Computed values

Formula	Symmetry	System	Theory	Remark	Result	observed
ZrTiS3Se	Cm, no. 8	-	r2SCAN+rVV10	-	unit-cell parameter a 13.27 Å; lattice parameter b 3.584 Å; unit-cell parameter c 6.202 Å; density ρ 3.989 g/cm3; ⟨dNN⟩ 2.481 Å; lattice angle β of the conventional cell 117.5 °	-
Cu2CdSiSSe3	Cm	+0.8% uniaxial strain along [100]	HSE06 hybrid DFT	-	calculated bandgap 1.7 eV	-
Cu3Ag2Ta	P4mm, no. 99	-	GGA-PBEsol	-	V/N 14 Å³/atom	-
Zn3S2Se	I-4m2, no. 119	under biaxial strain of -0.5% in the (100) plane	r2SCAN meta-GGA	-	unit-cell parameter c 16.36 Å; density ρ 4.593 g/cm3; ⟨dNN⟩ 2.353 Å; shortest Se–neighbor distance in the first coordination shell 2.424 Å; largest Se–ligand distance in the first coordination shell 2.426 Å; (100) out-of-plane strain 0.379 %	-
Ga5In2As7	I-4m2, no. 119	-	r2SCAN meta-GGA	-	density ρ 5.379 g/cm3; ⟨dNN⟩ 2.489 Å; unit-cell parameter a 4.091 Å; unit-cell parameter c 40.68 Å; average As-site bond length (4 nearest neighbors) 2.510 Å	-
TiZr2HfN4	Cmmm, no. 65	-	MACE-MPA-0 (machine-learned potential)	-	lowest optical-branch frequency at the BZ center (negative for an imaginary mode) 80.04 cm^-1	-
ordered Ba0.5Ca1.5Zn	P4mm, no. 99	-	r2SCAN meta-GGA	doubtful	N(E) within ~0.2 eV of EF 0.844 states/eV per atom	-
SrAlSi	I41md	on the lattice of SrGaSi	HSE06 hybrid DFT	-	N(E) within ~0.2 eV of EF 0.335 states/eV per atom	-
Fe10VMn	C2/m, no. 12	-	r2SCAN meta-GGA	doubtful	N(E) within ~0.4 eV of EF 0.689 states/eV per atom; spin polarisation in the vicinity of the Fermi level -47.72 %; highest Γ-point phonon frequency of the simulation cell 319.1 cm^-1; largest local spin magnetic moment μ_spin 3.265 μ_B	-
VHf2S3Se3	P3m1, no. 156	-	HISS	-	largest local spin magnetic moment μ_spin 1.253 μ_B	-
orthorhombic silicon diselenide	-	at a pressure of 1 GPa	rev-vdW-DF2	-	lowest optical-branch frequency at the BZ center (negative for an imaginary mode) 64.82 cm^-1; average lattice thermal conductivity at 300 K 5.144 W/(m·K); isotropic average of the lattice thermal conductivity tensor at 300 K in the absence of isotopic disorder 5.386 W/(m·K)	-
ZnAg2GeTe4	I-42m, no. 121	-	PET-MAD-S 1.6 (machine-learned potential)	-	single-crystal elastic constant C44 23.42 GPa; isotropic Poisson ratio (VRH) 0.336; polycrystalline longitudinal sound velocity 3.382 km s⁻¹; transverse wave speed cT in a polycrystalline solid 1.679 km s⁻¹; θD from elastic constants 179.3 K	-
ZnN	F-43m, no. 216	at the lattice parameters of CoN	GGA-PBEsol	-	N(E) within ~0.2 eV of EF 0.596 states/eV per atom; average Fermi velocity 5.551 10⁵ m/s	-
ZrIn2H6	P-3m1, no. 164	-	r2SCAN+rVV10	doubtful	N(E) within ~0.2 eV of EF 0.190 states/eV per atom	-
InBa2O3F	P4/nmm, no. 129	under biaxial strain of -2% in the (001) plane	HSE06 hybrid DFT	-	calculated bandgap 3.7 eV	unstrained InBa2O3F (P4/nmm): band gap 4.28 eV (powder, diffuse reflectance)
SnZn2Se4	I-4, no. 82	at a pressure of 3 GPa	DD-RSH-CAM	-	calculated bandgap 2.1 eV	-